First-principles data

[DFT (r2SCAN)] alpha-zinc pyrovanadate: formation energy = -2.2 eV per atom
[r2SCAN+rVV10] RbIn3Br4 (P-1, no. 2): formation energy = -1.0 eV per atom
[r2SCAN+rVV10] cesium hexabromoselenate (Fm-3m, no. 225): formation energy = -1.1 eV per atom
[rev-vdW-DF2] ZrTe2Se (P21/m, no. 11): formation energy = -0.8 eV per atom
[r2SCAN+rVV10] Ba3ScTe2S3 (P63/mcm): formation energy = -2.1 eV per atom
[DFT (r2SCAN)] LaPtSi3 (I4mm): formation energy = -0.9 eV per atom
[DFT (r2SCAN)] Mn4Ni5Sb4 (R3m, no. 160): formation energy = -0.3 eV per atom
[r2SCAN+rVV10] TaVO5 (C2/c, no. 15): formation energy = -2.8 eV per atom
[r2SCAN+rVV10] Pd6AuBi (P4/mmm, no. 123): formation energy = -0.2 eV per atom
[DFT (r2SCAN)] ErNi2Ge2 (I4/mmm): formation energy = -0.7 eV per atom
[r2SCAN+rVV10] ordered Cs0.5K0.5Cu2Si (P63/mmc, no. 194): formation energy = -0.1 eV per atom
[DFT (r2SCAN)] CsPd2Ag (R-3m, no. 166): formation energy = 0.1 eV per atom
[DFT (r2SCAN)] Ba4Ac2Al9H (C2), no spin: formation energy = -0.4 eV per atom
[r2SCAN+rVV10] Sc2RuIn (P4/mmm, no. 123): formation energy = -0.7 eV per atom
[DFT-PBEsol] BaPd2Ga2 (I4/mmm, no. 139): formation energy = -0.7 eV per atom
[r2SCAN+rVV10] LuAsSe (P4/nmm): formation energy = -1.6 eV per atom
[DFT (r2SCAN)] Mo2Ga2C (P63/mmc, no. 194): formation energy = -0.2 eV per atom
[DFT (r2SCAN)] CoPt3 (Pm-3m, no. 221): formation energy = -0.1 eV per atom
[DFT (r2SCAN)] YAgTe2 (P212121, no. 19): formation energy = -1.1 eV per atom
[r2SCAN+U] CrVO5 (Pmn21, no. 31): formation energy = -2.0 eV per atom
[r2SCAN+rVV10] ThCoSi (I41md, no. 109): formation energy = -0.6 eV per atom
[r2SCAN+rVV10] Cs3Er2Cl9 (R-3c, no. 167): formation energy = -2.6 eV per atom
[DFT (r2SCAN)] CoAcO3 (Pm-3m, no. 221), non-spin-polarized: formation energy = -2.5 eV per atom
[r2SCAN+rVV10] Zn3In2Se6 (R3, no. 146): formation energy = -0.8 eV per atom
[r2SCAN+rVV10] LiBaHTe (P3m1, no. 156): formation energy = -1.3 eV per atom
[DFT (r2SCAN)] cubic perovskite cesium calcium hydride: formation energy = -0.5 eV per atom
[r2SCAN+rVV10] BaAu2I4 (I41/a, no. 88): formation energy = -0.9 eV per atom
[r2SCAN+rVV10] CdTaAsO6 (P312, no. 149): formation energy = -2.1 eV per atom
[r2SCAN+rVV10] AgNbS2 (P63/mmc, no. 194): formation energy = -0.9 eV per atom
[DFT (r2SCAN)] ZrOsGe (Pnma, no. 62): formation energy = -0.7 eV per atom
[DFT (r2SCAN)] LiI·H2O (Amm2, no. 38): formation energy = -1.2 eV per atom [measured: LiH2IO (Pm-3m): formation enthalpy = -590.5 kJ/mol (powder, 298.15 K, National Bureau of Standards evaluation of thermochemical measurements)]
[DFT (r2SCAN)] KCu3Se2 (R3m, no. 160): formation energy = -0.4 eV per atom